Simulation summary

Al₄GaP₅ (#44), at p = 0.5 GPa by GGA-PBE → atomic volume 20.8 Å³ per atom
Ag2CdMg (P4/mmm) by GGA-PBE → atomic volume 19.0 Å³ per atom [experiment: Ag2CdMg (Fm-3m): volume = 18.29 Å³/atom (diffraction)]
NbWCN (Pmm2) by MACE-MPA-0 (machine-learned potential) → atomic volume 10.7 Å³ per atom
TiSi₆C₇ (#160), +1.5% [0001] uniaxial strain by PET-OMat-S (machine-learned potential) → atomic volume 11.0 Å³ per atom